Computed values

formula & symmetry & system & theory & remark & result & expt. \\
\hline
rock-salt HfN & Fm-3m & - & TPSS & doubtful: it includes the strain energy of another functional's geometry & total energy with respect to the P63/mmc structure -16.86 meV/atom & - \\
Hf3 N8 Si3 & P$\bar{6}$ & - & PBEsol & - & density 6.481 g cm⁻³; average distance from each atom to its closest neighbor 1.827 Å; unit cell dimension a 8.303 Å; cell length c 3.141 Å; average of the 4 shortest interatomic distances from the Hf site 2.015 Å & - \\
Al1 Ga2 In1 O6 & R3 & -3% biaxial strain in the (0001) plane & PBEsol & - & theoretical electronic band gap 2.87 eV & - \\
Cd6P3As & R-3m & - & PBE+D3(BJ) & doubtful & electronic density of states near the Fermi level (within about 0.2 eV) 0.127 states/eV per atom & - \\
Al1 O6 Ru1 Sc2 & R3 & - & PBE & - & atomic volume 10.7 A^3/atom & - \\
L10 AuCu & - & - & r2SCAN+rVV10 & - & ΔH$_f$ -0.06 eV per atom & formation enthalpy -18 kJ/mol (at 320 K, by liquid tin solution calorimetry) \\
Cd1 Ge1 Sb2 Te5 & P3m1 & -1% biaxial strain in the (0001) plane & rev-vdW-DF2 & - & lattice strain perpendicular to the (0001) planes 1.121 % & - \\
PbRuP2 & R3m & - & PET-OMat-S (machine-learned potential) & without LO-TO splitting & ω$_{max}$(Γ) 367 cm^-1 & - \\